First-principles data

1. TiAl2 (space group Cmmm, No. 65), P = 6 GPa: HSE density of states N(E) averaged over approximately E_F ± 0.2 eV 0.282 states/eV per atom
2. CaPdO3 (space group P63mc, No. 186): r2SCAN+rVV10 cell volume per atom 13.1 Å³/atom
3. CuInSiTe4 (space group I-4, No. 82): MACE-MPA-0 (machine-learned potential) (remark: without LO-TO splitting) highest Γ-point phonon frequency 329 cm-1
4. Zn3NbAu4 (space group P4/mmm, No. 123): HISS (remark: without LO-TO splitting) highest Γ-point phonon frequency 192 cm-1
5. Mg2InAl2 (space group P2/m): GGA-PBEsol lowest ω_opt(Γ) (< 0 if imaginary) 66.35 cm-1
6. PtNi2Ge4 (space group R-3m), -2.4% biaxial strain in the (0001) plane: HSE calculated energy gap 0.00 eV
7. Cu3SbTe4 (space group I-42m, No. 121): PET-OMat-S (machine-learned potential) ΔH_f -0.07 eV/atom
8. TiNbPb2As2 (space group P4mm): PET-OMAD-S (machine-learned potential) (remark: without LO-TO splitting) highest Γ-point phonon frequency 269 cm-1
9. Fe4CoAl5 (space group P4/mmm, No. 123): SevenNet-l3i5 (machine-learned potential) cell volume per atom 11.8 Å³/atom
10. Nb4O5 (space group P42/nmc), +1.2% biaxial strain in the (100) plane: MGGAC density of states N(E) averaged over approximately E_F ± 0.4 eV 0.297 states/eV per atom
11. Fe4Pt3Ag2 (space group C2/m, No. 12): GGA-PBEsol calculated energy gap 0.00 eV
12. Zr2Ti5C3N4 (space group R3m), +2.4% biaxial strain in the (0001) plane, other dimensions held: PET-OMat-S (machine-learned potential) elastic strain energy 21.65 meV/atom, ⟨σ_∥⟩ (tension positive) 12.83 GPa
13. Sc3In (space group Pm-3m, No. 221): GGA-PBEsol elastic constant C44 44.55 GPa, isotropic Poisson ratio (VRH) 0.271, polycrystalline longitudinal elastic wave velocity v_l 4.952 km/s, isotropic aggregate V_S 2.774 km/s, Debye temperature Θ_D from the average sound velocity 327.6 K [measured: Sc3In (P63/mmc): Debye temperature 343 K (from elastic constants, sound velocity)]
14. SrIrNiBiSb (space group P4/nmm): PBEsol+DMFT largest local d moment surviving at long times in the paramagnet 0.052 Bohr magnetons, largest equal-time local magnetic moment of any d shell 0.907 Bohr magnetons, m*/m_band 1.067
15. Mn5Ga6 (space group Immm, No. 71): HSE03 density of states N(E) averaged over approximately E_F ± 0.4 eV 0.314 states/eV per atom, spin polarisation of the electronic states near the Fermi level -28.35 %, maximum site-projected spin moment 3.565 Bohr magnetons
16. RuAgPtNiAl4 (space group Pmmm, No. 47): PBEsol+DMFT largest local d moment surviving at long times in the paramagnet 0.062 Bohr magnetons, largest equal-time local magnetic moment of any d shell 1.346 Bohr magnetons, m*/m_band 1.085
17. Zr2MnZn (space group P4/mmm, No. 123): HSE calculated energy gap 0.00 eV
18. MgCu2GeTe4 (space group Pmm2): TM (remark: doubtful: it includes the strain energy of another functional's geometry) relative energy vs. I-42m ordering 24.34 meV/atom
19. C6H5I2N (space group P212121, No. 19), -1% (010) biaxial strain: r2SCAN+D3(BJ) cell volume per atom 14.3 Å³/atom [measured: unstrained C6H5I2N (P212121): volume 14.58 Å³/atom (200 K, diffraction)]
20. TiCrMo2C2N2 (space group P-3m1, No. 164): PBEsol+DMFT largest local d moment surviving at long times in the paramagnet 0.201 Bohr magnetons, largest equal-time local magnetic moment of any d shell 1.899 Bohr magnetons, m*/m_band 1.205
21. WCo4Al (space group F-43m, No. 216): HSE (remark: doubtful; without LO-TO splitting) highest Γ-point phonon frequency 393 cm-1
22. Na4LiI5 (space group R-3m, No. 166), +2% (11-20) biaxial strain: HSE perpendicular strain ε_⊥ along the (11-20) normal -1.522 %
23. Ba2Pb4TiO8 (space group I4/mmm, No. 139): r²SCAN hole eff. mass (directional harmonic avg.) 0.351 m₀, median energy of optical excitations 4.529 eV
24. fcc argon, +0.8% (111) biaxial strain: rVV10 cell volume per atom 34.5 Å³/atom